Computed values

compound  symmetry  case  theory  remark  result  lab value
Co7Ti2  #69  -  optB86b-vdW  -  density of states within about 0.2 eV of the Fermi level 1.403 states/eV per atom; spin polarisation near the Fermi level -51.08 %; largest spin moment on one atom 1.224 μB  -
Hf2NbSe3Te3  #156  (0001)-plane biaxial strain: -1%  rev-vdW-DF2  -  density of states within about 0.2 eV of the Fermi level 0.463 states/eV per atom; energy relative to the unstrained cell 2.084 meV/atom; mean in-plane stress, positive in tension -1.172 GPa  -
Au2AgSn  R3m  -  SevenNet-0 (machine-learned potential)  -  energy of formation 0.0 eV per atom  -
FeAsO4 (ferric arsenate)  #5  at the lattice parameters of FePO4  PBEsol  doubtful  hole mass (harmonic mean over directions) 4.514 m_e  -
Al2Ba2O5  #123  -  r²SCAN  doubtful  hole mass (harmonic mean over directions) 1.038 m_e  -
Cd6Cu  #148  -  r²SCAN  -  bulk modulus 52 GPa  -
Zr2HfS2Se4  P3m1  -  vdW-DF-cx  -  calculated smallest direct gap 0.989 eV  -
Mo6RuW5  #71  -  PBEsol  -  volume 15 Å³ per atom  -
Co2Ni5Sn  #139  -  PBEsol  -  bulk modulus 204 GPa  -
AlBiCl6  #148  -  LDA  -  volume 23 Å³ per atom  AlBiCl6 (P21/c): volume = 29.79 Å³/atom (diffraction)
GaMn2Re  #225  -  AM05  -  volume 12 Å³ per atom  -
Al2F8Hf  #12  (010)-plane biaxial strain: -2%  r²SCAN  -  hole mass (harmonic mean over directions) 2.269 m_e; energy relative to the unstrained cell 7.615 meV/atom; mean in-plane stress, positive in tension -4.199 GPa  -
C10H6Cl2AuI4N2  #2  (001)-plane biaxial strain: -3%  rVV10  -  density of states within about 0.4 eV of the Fermi level 0.113 states/eV per atom  -
IrNb4Ti5  #123  -  PBEsol  -  density 8.196 g/cm³; mean distance to the nearest neighbour 2.752 Å; lattice constant a 3.138 Å; lattice constant c 16.53 Å; mean distance from the Nb site to its 8 nearest neighbours 2.785 Å  -
C10H10Br6IN2P  #12  -  rVV10  without LO-TO splitting  top optical phonon 3127 cm⁻¹  -
O6S2Sc6Se  #162  -  PBEsol  -  elastic constant C33 242.4 GPa; elastic constant C44 92.62 GPa; Poisson's ratio (Hill average) 0.275; longitudinal speed of sound in a polycrystal 7.698 km/s; transverse speed of sound in a polycrystal 4.286 km/s; elastic Debye temperature 596.1 K  -